Simulation summary

Q: What does GGA-PBE give for Pt2Al3 [P-3m1]?
A: The unit cell dimension a is 4.237 Å and the c is 5.237 Å.
In experiments on it, a = 4.208, c = 5.172 Å (Ni2Al3 type).

Q: What does r²SCAN give for the Co_Pd defect in PdNiSi2 [Pmn2_1] (on 1 of 8 sublattice sites)?
A: The unit cell dimension a is 3.364 Å, the b-axis lattice constant is 5.354 Å, the c is 5.856 Å, the average bond length at the dopant site (10 nearest neighbors) is 2.494 Å and the volumetric strain based on volume per atom is -1.728 %.

Task: estimate the GGA-PBEsol result for CaAgAs [P-62m].
Answer: unit cell dimension a 7.104 Å, c 4.251 Å, calculated density 5.976 g/cm³, average nearest-neighbor distance ⟨d_NN⟩ 2.797 Å and mean nearest-neighbour (NN) distance of arsenic for a coordination number of 9 2.886 Å
Measurements on it find a = 7.213, c = 4.272 Å (hexagonal ordered-Fe2P type, 300 K, powder XRD).

Q: What does GGA-PBE give for Na2S [Pnma]?
A: The unit cell dimension a is 7.163 Å, the b-axis lattice constant is 4.328 Å, the c is 8.401 Å, the calculated density is 1.990 g/cm³, the average nearest-neighbor distance ⟨d_NN⟩ is 2.793 Å and the shortest interatomic distance is 2.755 Å.
Experiment gives Na2S (Fm-3m) a density of 1.856 g/cm³ (293 K).

Q: What does r²SCAN+D3(BJ) give for W3S4Se2 [Cm]?
A: The unit cell dimension a is 15.67 Å, the b-axis lattice constant is 3.213 Å, the c is 7.320 Å, the calculated density is 8.218 g/cm³, the average nearest-neighbor distance ⟨d_NN⟩ is 2.431 Å and the β angle of the conventional unit cell is 113.3 degrees.

Q: What does GGA-PBEsol give for Bi substituting for P (next to 6 Mn and 3 Ni) in Mn3Ni3AsP2 [P-6] (25% Bi)?
A: The unit cell dimension a is 6.037 Å, the c is 3.503 Å, the average bond length at the dopant site (9 nearest neighbors) is 2.617 Å and the volumetric strain based on volume per atom is 7.770 %.

Task: estimate the GGA-PBEsol result for W4MoSi10 [Fmmm].
Answer: unit cell dimension a 4.526 Å, b-axis lattice constant 7.815 Å and c 22.63 Å

Q: What does r²SCAN+D3(BJ) give for the Br_Se defect (next to 2 Nb and 1 W) in NbWS3Se [P1] (on 1 of 4 sublattice sites)?
A: The unit cell dimension a is 3.281 Å, the b-axis lattice constant is 5.698 Å, the c is 12.80 Å, the average bond length at the dopant site (3 nearest neighbors) is 2.622 Å and the volumetric strain based on volume per atom is -0.163 %.